compound	space group	theory	result	observed
AlAg₇	P4/mmm, #123	r2SCAN	unscreened Drude plasma energy 7.96 eV; smallest eigenvalue of the unscreened plasma frequency tensor 7.88 eV; plasmonic figure of merit −ε′/ε″ at 633 nm 5.2; solar absorptance of an opaque sample 14 %; daylight transmittance of a 10 nm film 51 %; bandwidth of hyperbolic dispersion 0.00 eV	-
VNi6Cu2	P-62m	r2SCAN	unscreened Drude plasma energy 3.99 eV; smallest eigenvalue of the unscreened plasma frequency tensor 2.19 eV; energy of the lowest-lying plasmon 11.01 eV; plasmonic figure of merit −ε′/ε″ at 633 nm 0.24; solar absorptance of an opaque sample 32 %; daylight transmittance of a 10 nm film 15 %	-
SrRh6Sb3As	P-6m2	r2SCAN	unscreened Drude plasma energy 3.08 eV; energy of the lowest-lying plasmon 17.79 eV; solar absorptance of an opaque sample 48 %; daylight transmittance of a 10 nm film 21 %; bandwidth of hyperbolic dispersion 0.00 eV; average interband ε₂ between 800 and 2500 nm 24	-
Zr4AgN2	Cmcm	r2SCAN	unscreened Drude plasma energy 2.91 eV; smallest eigenvalue of the unscreened plasma frequency tensor 2.36 eV; energy of the lowest-lying plasmon 15.27 eV; solar absorptance of an opaque sample 46 %; daylight transmittance of a 10 nm film 27 %; bandwidth of hyperbolic dispersion 0.00 eV	-
A15 W	-	r2SCAN	unscreened Drude plasma energy 4.43 eV; plasmonic figure of merit −ε′/ε″ at 633 nm 0.10; solar absorptance of an opaque sample 35 %; daylight transmittance of a 10 nm film 14 %; average interband ε₂ between 800 and 2500 nm 61	W (Im-3m): plasma energy 6.2 eV (295 K, Drude fit)
Pd₂RhSc₃	P4/mmm, #123	r2SCAN	unscreened Drude plasma energy 5.86 eV; smallest eigenvalue of the unscreened plasma frequency tensor 5.59 eV; energy of the lowest-lying plasmon 11.03 eV; plasmonic figure of merit −ε′/ε″ at 633 nm 0.52; solar absorptance of an opaque sample 39 %; daylight transmittance of a 10 nm film 50 %	-
ZnCo₉V₂	P4/mmm, #123	r2SCAN	unscreened Drude plasma energy 3.78 eV; smallest eigenvalue of the unscreened plasma frequency tensor 2.83 eV; energy of the lowest-lying plasmon 12.90 eV; plasmonic figure of merit −ε′/ε″ at 633 nm 0.23; solar absorptance of an opaque sample 34 %; daylight transmittance of a 10 nm film 12 %	-
filled skutterudite Fe₄SmP₁₂	-	r2SCAN	unscreened Drude plasma energy 1.57 eV; energy of the lowest-lying plasmon 21.18 eV; solar absorptance of an opaque sample 57 %; daylight transmittance of a 10 nm film 24 %; average interband ε₂ between 800 and 2500 nm 4.5	-